Calculated properties

crystal, symmetry, case, functional, remark, result, experiment
Ca2AuZn3 intermetallic, R-3m, -, PBEsol, -, ρλ figure of merit for basal-plane transport 10.23 10⁻¹⁶ Ω m²; out-of-plane (c-axis) ρλ product 11.91 10⁻¹⁶ Ω m²; Poisson's ratio from the Hill-averaged bulk and shear moduli 0.292; longitudinal sound speed in the polycrystalline material 3.982 km/s; polycrystalline transverse sound velocity 2.158 km/s; Debye temperature (elastic) 267.5 K, -
Zr3Ru intermetallic, Immm, -, optB88-vdW, -, lowest ω_opt(Γ) (< 0 if imaginary) 109.6 cm-1, -
HfRu2In intermetallic, Immm, -, HSE06, -, atomic volume 16 Å^3/atom, -
N1 O2 Sr1 Ta1, I4cm, -, HSE06, -, hole effective mass m_h* harmonically averaged over directions 0.495 m₀; Voigt–Reuss–Hill shear modulus 103.0 GPa; aggregate Young's modulus Y (VRH) 248.6 GPa; elastic constant C11 310.4 GPa; elastic constant C12 88.40 GPa; elastic constant C13 88.53 GPa, -
L21 TaCo2Ga, -, -2.4% equibiaxial strain in (001), WC, -, N(E) within ~0.2 eV of E_F 0.551 states/eV per atom; Fermi velocity averaged over the Fermi surface 2.645 10⁵ m/s; spin polarization near the Fermi level 5.47 %; maximum spin magnetic moment on a single atom 0.900 μ_B, -
MgCd4ZnS6 (magnesium cadmium zinc sulfide), P3m1, -, PBEsol, -, atomic volume 23 Å^3/atom, -
TiPd2Zn intermetallic, I4/mmm, -, MACE-MPA-0 (machine-learned potential), -, atomic volume 15 Å^3/atom, -
HfNb2AlC4 (hafnium niobium aluminum carbide), Pmmm, -, HSE06, doubtful: it includes the strain energy of another functional's geometry, enthalpy of formation -0.5 eV/atom, -
Ni3AuSn2, P6/mmm, -, WC, -, N(E) within ~0.2 eV of E_F 0.597 states/eV per atom, -
As2 In5 P2 Sb1, R3m, -, r2SCAN, without LO-TO splitting, highest Γ-point phonon frequency 320 cm-1, -
W3Ta2C5 (tungsten tantalum carbide), P-6m2, -, vdW-DF2, -, atomic volume 12 Å^3/atom, -
Li3SbSe3S, Cm, -, PBEsol, -, average ε_∞ 5.763; isotropically averaged refractive index n(λ → ∞) 2.401, -
Ca2AlN4 (calcium aluminum nitride), I4/mmm, same cell size and shape as Ca2AlO4, r2SCAN, -, N(E) within ~0.2 eV of E_F 0.740 states/eV per atom, -
BaPdSnSi2 (barium palladium tin silicide), I4mm, -, LDA, -, atomic volume 21 Å^3/atom, -
Sc2S2Se, R-3m, -, r2SCAN+rVV10+SOC, -, hole effective mass m_h* harmonically averaged over directions 0.528 m₀, -
MgAuP, P4/nmm, -, PET-OMAD-S (machine-learned potential), -, lowest ω_opt(Γ) (< 0 if imaginary) -66.58 cm-1, -
platinum monoboride, P-3m1, -, SevenNet-l3i5 (machine-learned potential), -, enthalpy of formation -0.1 eV/atom, -
Ti3Te, Pm-3m, -, MS0, -, N(E) within ~0.2 eV of E_F 1.252 states/eV per atom, -
YScAg4 intermetallic, C2/m, -, r2SCAN, -, cell length a 9.730 Å; b-axis lattice constant 3.625 Å; lattice parameter c 7.285 Å; density 7.859 g/cm³; mean nearest-neighbour (NN) spacing 2.920 Å; conventional-cell β 111.6 °, -
ZrSi3CGe3, R3m, -, r2SCAN+SOC, -, enthalpy of formation 0.0 eV/atom, -
InAl2N2P, Cm, -, vdW-DF-cx, -, N(E) within ~0.4 eV of E_F 0.071 states/eV per atom, -
PtAg2, I4/mmm, -, AM05, doubtful: it includes the strain energy of another functional's geometry, enthalpy of formation 0.0 eV/atom, -
C1 Hf1 Se1 Zr1, R3m, same cell size and shape as HfZrCS, HSE06, -, computed band-gap energy 0.0 eV, -
MgCdSn2As4 (magnesium cadmium tin arsenide), I-4, -, HLE16, -, hole effective mass m_h* harmonically averaged over directions 0.141 m₀, -
lanthanum yttriate, C2/m, -, vdW-DF-cx, -, atomic volume 15 Å^3/atom, -
GeTiN2O, I4mm, -, AM05, -, computed band-gap energy 0.6 eV, -
L12 NbIr3, -, +2.25% equibiaxial strain in (001), r2SCAN, -, density 18.26 g/cm³; mean nearest-neighbour (NN) spacing 2.764 Å; distance from iridium to the closest atom in its first coordination shell 2.764 Å; maximum distance from Ir to its first-shell neighbors 2.819 Å; (001) out-of-plane strain -1.765 %, "unstrained NbIr3 (L12, Pm-3m): density = 18.8 g/cm³"
Ca2 Cl1 P1, R-3m, -, PET-OMat-S (machine-learned potential), -, K_0 34 GPa, -
Ba1 O3 Sb1, C2/m, same cell size and shape as BaBiO3, PBEsol+D3, -, computed lowest direct band-gap energy E_dir 1.784 eV, "unstrained Ba1 O3 Sb1 (breathing-distorted cubic perovskite, Fm-3m): smallest direct gap = 2.54 eV (powder, 300 K, diffuse reflectance spectroscopy)"
stannite Cu2ZnGeS4, I-42m, -1.5% biaxial strain in the (001) plane, LDA, -, computed band-gap energy 0.5 eV, "unstrained Cu2ZnGeS4 (stannite, I-42m): band gap = 2.25 eV (300 K, direct)"
Ca4CuZn, P4/mmm, -, PBEsol, -, K_0 28 GPa, -
gallium(III) antimonide, R-3m, "ε_[0001] = -2%, uniaxial", HSE06, -, computed band-gap energy 0.6 eV, "unstrained GaSb (sphalerite, F-43m): band gap = 0.72 eV"